cerium cobalt germanide CeCo2Ge2 (I4/mmm, no. 139) by GGA-PBE -> bulk modulus 116 GPa
rubidium cadmium oxide Rb2Cd2O3 (P2_1/c, no. 14), start: HSE06 by GW (G0W0 from HSE06) -> calculated band gap 2.7 eV
chromium phosphide CrP2 (C2/m, no. 12) by r2SCAN+rVV10 -> density 5.07 g/cm³, energy above competing phases 56 meV/atom, cohesive energy 4.00 eV/atom, states at Fermi level 0.20 per eV per atom
rubidium zinc phosphide RbZn4P3 (P4/mmm, no. 123) by r²SCAN -> volume 21 Å³/atom [measured: volume = 20.74 Å³/atom (200 K, diffraction)]
NbBe3 (R-3m) by GGA-PBE -> density 4.73 g/cm³, energy above competing phases -41 meV/atom, cohesive energy 4.78 eV/atom, states at Fermi level 0.31 per eV per atom [measured: density = 4.726 g/cm³ (X-ray density)]
chromium fluoride CrF2 (Pbcn, no. 60) by r2SCAN+U+rVV10 -> magnetic moment 1.3 μB/atom
K2Sr(O2)2 (P-4m2) by HSE -> calculated least direct gap 3.41 eV
Cs3Fe3O4(SeO4)2 (C2, no. 5) by GGA-PBE -> volume 22 Å³/atom
Rb3GdBr6 (C2) by r2SCAN+rVV10 -> formation energy -2.0 eV/atom
lithium calcium iridium boride LiCaIr4B4 (F222, no. 22) by r²SCAN -> shear modulus 56 GPa, Young's modulus 153 GPa
TlMg2Br6 (P-1) by r2SCAN+rVV10 -> formation energy -1.3 eV/atom
AuSnF6 (P-1) by r²SCAN -> calculated least direct gap 1.59 eV
Ba3ScS4Cl (I4/mcm, no. 140) by GGA-PBE -> formation energy -2.1 eV/atom
MoSiAs (P4/nmm) by r²SCAN -> formation energy -0.2 eV/atom
NaCuF4 (P21) by r2SCAN+rVV10 -> magnetic moment 0.0 μB/atom
Sr2BN2(N3) (R-3m, no. 166) by r²SCAN -> volume 18 Å³/atom